Computed values

At the r2SCAN level, AuTe2I [No. 51] (applied [010]–[100] shear of +1.5%) shows an E(ε) − E(0) of 0.083 meV per atom and a σ_shear of 0.053 GPa. According to PBEsol, barium iron niobate [No. 123] (remark: not the ground state) has a cell volume per atom of 13 A^3/atom. According to MACE-MPA-0 (machine-learned potential), fcc iron (remark: not the ground state) has a polycrystalline shear modulus in the Voigt-Reuss-Hill approximation of 75.57 GPa, an aggregate Young's modulus Y (VRH) of 162.2 GPa, an elastic modulus C11 of 113.6 GPa, an elastic modulus C12 of 38.19 GPa and an elastic modulus C44 of 120.0 GPa. Experiment gives it a Young's modulus of 120 GPa (austenite (fcc), 1185 K, dynamic technique), a C11 of 154 GPa (fcc, 1428 K), a C12 of 122 GPa (γ (fcc), single crystal, 1428 K, adiabatic, approximate) and a C44 of 77 GPa (γ (fcc), single crystal, 1428 K, adiabatic, approximate). Experiment gives Fe (Im-3m) a shear modulus of 82 GPa (polycrystal, electrolytic). At the rigid-ion Morse (force field) level, GeSiO4 [No. 173] (+3% [0001] uniaxial strain, lateral dimensions fixed) (remark: doubtful) shows an E(ε) − E(0) of 10.66 meV per atom and an axial stress under uniaxial loading (tensile positive) of 5.949 GPa. At the SCAN level, double perovskite AgCs2AsCl6 [No. 225] (+1.2% [001] uniaxial strain) shows a computed energy gap of 1.5 eV. At the WC level, marcasite-type ruthenium diarsenide shows a cell volume per atom of 17 A^3/atom. As measured, it has a volume of 16.61 Å³/atom (diffraction). At the MACE-MPA-0 (machine-learned potential) level, MoZrSi4 [No. 3] (remark: without LO-TO splitting) shows a highest phonon wavenumber at q = 0 (without LO–TO splitting) of 377 cm-1. According to r²SCAN+rVV10, gallium phosphide [No. 187] has a polycrystalline shear modulus in the Voigt-Reuss-Hill approximation of 26.84 GPa, an aggregate Young's modulus Y (VRH) of 66.87 GPa, an elastic modulus C11 of 223.0 GPa, an elastic modulus C12 of 90.83 GPa and an elastic modulus C13 of 8.79 GPa. In experiments on GaP (F-43m), the shear modulus is 55.3 GPa (isotropic average of measured elastic constants) and the Young's modulus is 142 GPa. At the CHGNet 0.3.0+D3(BJ) (machine-learned potential) level, wurtzite cadmium sulfide (biaxial ε∥ = +2%, (0001) plane) (remark: without LO-TO splitting) shows a highest phonon wavenumber at q = 0 (without LO–TO splitting) of 239 cm-1. As measured, CdS (F-43m) has a highest zone-centre phonon of 246 cm⁻¹ (film, 4.1 nm, 100 K, in situ resonant Raman). According to MACE-MPA-0+D3(BJ) (machine-learned potential), AgCoO2 [R-3m] (remark: without LO-TO splitting) has a highest phonon wavenumber at q = 0 (without LO–TO splitting) of 490 cm-1. According to LDA, SnTiPbSrO6 [No. 25] (biaxial ε∥ = +1.5%, (001) plane) has a length of lattice vector a of 5.640 Å, a b-axis lattice constant of 5.650 Å, a lattice parameter c of 3.992 Å, a density of 7.276 g/cm^3, a mean nearest-neighbor separation of 2.056 Å and a minimum first-shell distance around Sr of 2.657 Å. According to rev-vdW-DF2+U, VWO5 [I4mm] (at 9 GPa) has a density of electronic states g(E) within roughly 0.2 eV on either side of the Fermi level of 0.308 states/eV per atom. According to LDA, HfPbO2S [No. 123] (pressure: 9 GPa) has a (V − V0)/V0 of -5.706 %. According to r2SCAN, PtCoO2 [R-3m] (remark: doubtful) has a density of electronic states g(E) within roughly 0.2 eV on either side of the Fermi level of 0.124 states/eV per atom. According to PBE, AuMg2Ge [No. 216] has a cell volume per atom of 19 A^3/atom. At the PBEsol level, HfMgSi [No. 194] shows a formation enthalpy of -0.2 eV/atom.